First-principles data

## AlVO4 (F-43m), +1% biaxial strain in the (001) plane
LDA results
volume: 21 Å³ per atom

## monoclinic In4Al2AsPSb4 (C2, No. 5), at 2 GPa
HSE06 results
volume: 29 Å³ per atom

## trigonal Ga2AlNSb2 (P3m1, No. 156)
HSE06 results
volume: 23 Å³ per atom

## monoclinic CuAg3Br4Cl4 (C2/m, No. 12)
LDA results
remark: doubtful
volume: 23 Å³ per atom

## tetragonal CoPtNi2 (P4/mmm, No. 123)
GGA-PBEsol results
volume: 12 Å³ per atom

## VNIF3 (P-1)
HSE06+D3(BJ) results
volume: 19 Å³ per atom

## Pb3Ge2Si (P3m1)
GGA-PBEsol results
volume: 31 Å³ per atom

## Fr2TlScCl6 (Fm-3m)
PBEsol+SOC results
volume: 33 Å³ per atom

## orthorhombic BaSrCaF6 (Imm2, No. 44)
optB88-vdW results
volume: 17 Å³ per atom

## tetragonal Hg5Se2Te3 (I-4m2, No. 119)
GGA-PBEsol results
volume: 32 Å³ per atom

## tetragonal Al2Te5 (I4/m, No. 87)
LDA results
volume: 30 Å³ per atom

## trigonal LaInSiGe (P3m1, No. 156)
HSE12 results
volume: 24 Å³ per atom

## Al3B2As5 (R3m), +2.4% biaxial strain in the (10-10) plane
PET-OMat-S (machine-learned potential) results
volume: 20 Å³ per atom

## tetragonal TaAuAl (I4mm, No. 107)
WC results
volume: 16 Å³ per atom

## orthorhombic Cs2SiAs2 (Ibam, No. 72)
PET-OMAD-S+D3(BJ) (machine-learned potential) results
volume: 32 Å³ per atom
experiment: volume 35.06 Å³/atom (diffraction)

## trigonal In3N2P (P3m1, No. 156), +1% uniaxial strain along [11-20]
HSE06 results
volume: 19 Å³ per atom

## tetragonal CaAu2Si2 (I4/mmm, No. 139)
HSE06 results
volume: 19 Å³ per atom
experiment: volume 18.70 Å³/atom (diffraction)

## orthorhombic Sn2GeSiO8 (Cmmm, No. 65)
PET-MAD-S 1.6+D3(BJ) (machine-learned potential) results
volume: 10 Å³ per atom

## trigonal Mg2Cd2SSe3 (P3m1, No. 156), +1% biaxial strain in the (11-20) plane
GGA-PBEsol results
volume: 26 Å³ per atom

## rhombohedral Ba3ZnO4 (R-3c, No. 167)
r²SCAN results
volume: 19 Å³ per atom

## tetragonal Ni5CuAl4 (P4/mmm, No. 123)
PET-OMat-S (machine-learned potential) results
volume: 12 Å³ per atom

## rhombohedral Cs2K2ZnBiP (R3m, No. 160)
SevenNet-0 (machine-learned potential) results
volume: 47 Å³ per atom

## tetragonal ScPdCu (I4mm, No. 107)
PET-MAD-S 1.6 (machine-learned potential) results
volume: 16 Å³ per atom

## monoclinic MgAs2 (P21/m, No. 11)
GGA-PBEsol results
volume: 21 Å³ per atom